Computed values

Q: What does vdW-DF-C09 give for LiHgB2Si2 in P-3m1 (under 3 GPa pressure)?
A: The density of states within about 0.2 eV of the Fermi energy is 0.234 states/eV per atom.

Task: estimate the DFT-LDA result for ZnHgSTe in Pmm2.
Answer: formation energy -0.39 eV/atom

Task: estimate the GGA-PBE result for PbCdS2 in P3m1 (under 1 GPa pressure).
Answer: m_e* 0.41 m₀

Q: What does GGA-PBE give for SnMoO4 in Cmmm?
A: The longest Sn–neighbour distance in the first coordination sphere is 2.111 angstrom.

Q: What does GGA-PBE give for CsCl-type LaZn (-3% (111) biaxial strain)?
A: The density of states within about 0.2 eV of the Fermi energy is 1.049 states/eV per atom, the average electron speed at the Fermi level is 4.145 10⁵ m/s, the elastic strain energy is 17.31 meV per atom and the average of the two in-plane principal stresses (tension taken as positive) is -3.513 GPa.

Task: estimate the PW91 result for TiSn3S8 in R-3m (remark: without LO-TO splitting).
Answer: highest phonon wavenumber at q = 0 (without LO–TO splitting) 316 cm-1

Task: estimate the GGA-PBEsol result for NaMg14V in P-6m2 (+1.6% (0001) biaxial strain).
Answer: density of states within about 0.4 eV of the Fermi energy 0.532 states/eV per atom, spin polarization ratio near the Fermi energy 11.72 %, highest spin moment of any atom 2.563 μB, elastic strain energy 2.875 meV per atom and average of the two in-plane principal stresses (tension taken as positive) 1.266 GPa

Task: estimate the GGA-PBE result for Zn2SeTe in R3m (+3% uniaxial strain along [0001], other dimensions held).
Answer: theoretical direct band gap 0.415 eV
In experiments on unstrained ZnSe0.5Te0.5 (alloy, F-43m), the band gap is 2.3 eV.

Q: What does GW (G0W0 from PBE) give for InS in P63/mmc?
A: The theoretical direct band gap is 1.480 eV.
As measured, InS (β, orthorhombic) has a smallest direct gap of 2.58 eV.

Q: What does RPBE give for SrPbTi2O6 in P4/mmm (remark: doubtful)?
A: The hole effective mass (harmonic mean over directions) is 1.496 m₀.

Q: What does PET-OMAD-S (machine-learned potential) give for InAlP2 in P3m1?
A: The formation energy is -0.36 eV/atom.

Q: What does HSE06@PBE give for NaAgLi2H8N4 in C2 (ε_[001] = +3.6%, uniaxial)?
A: The theoretical bandgap energy is 3.51 eV.

Q: What does GGA-PBE give for K5AgTe3 in P-62m?
A: The theoretical bandgap energy is 1.23 eV.

Q: What does DFT-LDA give for ordered Ta0.5Nb0.5N in P3m1?
A: The lattice parameter along the a axis is 3.125 angstrom, the lattice constant c is 5.984 angstrom, the ρ_calc is 9.907 g/cm³ and the mean distance to the closest neighbouring atom is 1.964 angstrom.

Task: estimate the rev-vdW-DF2 result for BP in P63/mmc.
Answer: bulk modulus B_0 71 GPa
Experiment gives BP (cubic, F-43m) a bulk modulus of 165 GPa.

Q: What does SCAN give for Pt2Ge in P63/mmc (on the lattice of Co2Ge)?
A: The density of states within about 0.2 eV of the Fermi energy is 0.371 states/eV per atom.

Q: What does DFT-LDA give for MoCoNi in P3m1 (remark: doubtful)?
A: The magnetic moment per atom is 0.21 Bohr magnetons per atom.

Task: estimate the GGA-PBEsol result for Si in Pm-3m.
Answer: density of states within about 0.2 eV of the Fermi energy 0.425 states/eV per atom and average electron speed at the Fermi level 13.19 10⁵ m/s

Q: What does GGA-PBEsol give for PbGe7 in Pmm2?
A: The lowest zone-center optical phonon frequency (negative if imaginary) is 38.54 cm-1.

Task: estimate the DFT-LDA result for TiSiN2O in Cc.
Answer: avg. NN distance at the Ti site (4 neighbors) 1.872 angstrom

Q: What does MACE-MPA-0 (machine-learned potential) give for pyrite-type NiS2 in Pa-3?
A: The V/N is 14.7 Å³ per atom.
In the lab, NiS2 (Pa-3) shows a volume of 15.33 Å³/atom (diffraction).

Q: What does r²SCAN give for HfZrO4 in P-4m2?
A: The hole effective mass (harmonic mean over directions) is 1.161 m₀.

Task: estimate the DFT-LDA result for TaSiAs in P4/nmm (-0.5% (001) biaxial strain).
Answer: density of states within about 0.2 eV of the Fermi energy 0.238 states/eV per atom

Task: estimate the GGA-PBE result for Zr3Ge3N8 in Imm2 (remark: doubtful: it includes the strain energy of another functional's geometry).
Answer: formation energy -0.56 eV/atom

Q: What does HSE06@PBE give for an atomically thin sheet of Ga6TeSe2S3 (ε = +1.6% along the shortest lattice translation, zero transverse strain)?
A: The theoretical bandgap energy is 2.50 eV.

Task: estimate the GGA-PBE result for ordered LiTa0.5Nb0.5O3 in Pmm2 (remark: doubtful: it includes the strain energy of another functional's geometry).
Answer: formation energy -2.57 eV/atom

Q: What does GGA-PBEsol give for ordered Mg0.5Zn0.5O in R-3m (ε_[1-100] = -1%, uniaxial)?
A: The theoretical bandgap energy is 2.54 eV.
Experiment gives Mg0.5Zn0.5O (alloy) a band gap of 4.5 eV (film, metastable solid solution).

Task: estimate the PET-MAD-S 1.6 (machine-learned potential) result for NbMoCN in P3m1 (-1.2% (0001) biaxial strain).
Answer: elastic strain energy 4.504 meV per atom and average of the two in-plane principal stresses (tension taken as positive) -5.442 GPa

Task: estimate the PBE+U result for K2NiV2O7 in P2.
Answer: V/N 17.5 Å³ per atom

Task: estimate the HSE06@PBE result for ordered Zn0.5Hg0.5S0.5Se0.5 in P3m1 (under 1.5 GPa pressure).
Answer: theoretical bandgap energy 1.25 eV

Task: estimate the GGA-PBE result for InAl2AsP2 in Cm.
Answer: V/N 23.4 Å³ per atom

Q: What does DFT-LDA give for ordered InTe0.5Se0.5 in R3m (remark: without LO-TO splitting)?
A: The highest phonon wavenumber at q = 0 (without LO–TO splitting) is 214 cm-1.